Computed values

Q: What does HSE06 hybrid DFT give for the (11-20) surface plane of CaGa2As2 (R-3m) (film 8.1 angstroms in thickness)?
A: The ionization potential (IP) is 3.93 eV.

Task: estimate the r²SCAN+rVV10 result for the (010) surface plane of Cd2HgSTe2 (Imm2) (film 4.5 angstroms in thickness).
Answer: ionization potential (IP) 5.53 eV

Task: estimate the DFT (PBE) result for the (001) surface plane of lithium aluminate (P41212) (film 6.3 angstroms in thickness).
Answer: ionization potential (IP) 6.34 eV

Q: What does DFT (PBE) give for the (010) surface plane of Sc2InAlN4 (C2/m) (film 6.4 angstroms in thickness)?
A: The ionization potential (IP) is 3.94 eV.

Q: What does DFT-LDA give for a two-dimensional structure of GePtS2Se2 (P2/m) (2-layer)?
A: The ionization potential (IP) is 5.92 eV.

Q: What does HSE06@PBE give for a two-dimensional structure of BiSbSe2Te (R3m) (1 monolayer)?
A: The ionization potential (IP) is 5.86 eV.

Task: estimate the DFT (PBEsol) result for a (100)-cut slab of Al5P3As2 (≈8-Å-thick layer, film plane {110} in the underlying cubic frame, outermost As exchanged for N).
Answer: ionization potential (IP) 5.20 eV

Task: estimate the DFT (PBE) result for the (100) surface of HfO2 (Pca21) (5.2 Å film).
Answer: ionization potential (IP) 7.44 eV

Task: estimate the r2SCAN meta-GGA result for As incorporated on the S sublattice in a sheet of copper tungsten sulfide (doped with 6.25% arsenic) (remark: doubtful).
Answer: ionization potential (IP) 5.73 eV

Task: estimate the HSE06 hybrid DFT result for the (110) surface of chalcopyrite ZnSnAs2 (I-42d) (8.3 Å film).
Answer: ionization potential (IP) 5.24 eV

Task: estimate the PBE+D3(BJ) result for a sheet of Ga2TeSe (P-3m1) (1 layer) (remark: doubtful).
Answer: ionization potential (IP) 5.44 eV

Q: What does r2SCAN meta-GGA give for the (001) surface plane of rock-salt sodium bromide (Fm-3m) (film 8.9 angstroms in thickness)?
A: The ionization potential (IP) is 6.67 eV.

Q: What does DFT (PBE) give for the (11-20) surface plane of InAlS3 (R3c) (film 12.6 angstroms in thickness)?
A: The ionization potential (IP) is 6.01 eV.

Q: What does PBE+D3 give for a two-dimensional structure of Sb2Se2Te (R-3m) (2-layer)?
A: The ionization potential (IP) is 5.07 eV.

In the lab, the (001) surface of TiO2 (P42/mnm) shows an ionisation energy of 7.36 eV (single crystal, (001) face, photoelectron spectroscopy).
Q: What does revPBE give for the (001) surface plane of rutile titanium dioxide (film 5.9 angstroms in thickness)?
A: The ionization potential (IP) is 6.67 eV.

Task: estimate the PBE+D3(BJ) result for a two-dimensional structure of antimony trisulfide (C2/m) (2-layer).
Answer: ionization potential (IP) 5.85 eV